First-principles data

Crystal; Symmetry; lab value; Method; Bulk modulus [GPa]
Sm5Ga2Bi; I4/mcm, #140; -; r2SCAN; 54
TlY3N2; P6_3/mmc, #194; -; r2SCAN; 107
thallium pyrophosphate (Tl4P2O7); P-3m1, #164; -; r2SCAN; 42
CaZn2AlSi; Imm2, #44; -; r2SCAN; 74
Dy2Zr2N3; C2/m; -; r2SCAN; 162
Nb3Se2; I4/mmm, #139; -; r²SCAN+rVV10; 76
HfCoSi; Pnma; -; r2SCAN; 181
Ti6N5; C2/m, #12; -; r2SCAN; 259
spinel magnesium manganite; I4_1/amd, #141; MgMn2O4 (tetragonal spinel, I41/amd): bulk modulus 156 GPa (high-pressure synchrotron powder XRD); r2SCAN; 144
Y2Ni2Al; Immm, #71; -; r2SCAN; 96
CaInSb; Cmcm; -; r²SCAN+rVV10; 44
SrMg2Sb2; P-3m1, #164; -; r2SCAN; 41
Cr3Al2B2; Cmmm, #65; -; r2SCAN; 160
Zr26PtP27; Fm-3m; -; PBEsol; 147
Na24Er7YBr48; P-1, #2; -; r²SCAN+rVV10; 22
CdSnF6; R-3; -; r²SCAN+rVV10; 30
PrPdSb; P6_3/mmc, #194; -; PBEsol; 92
Co3Al2B2; Cmmm, #65; -; PBEsol; 205
ScGeSe3; R-3, #148; -; r²SCAN+rVV10; 32
AgAu5; Cm, #8; -; r2SCAN; 142
Ag3Al5; Cm; -; r²SCAN+rVV10; 105
TlBa3I7; Cmcm, #63; -; r²SCAN+rVV10; 19
LaCuI; C2/m, #12; -; r²SCAN+rVV10; 28
wurtzite-stannite Cu2HgGeS4; Pmn2_1, #31; -; r²SCAN+rVV10; 79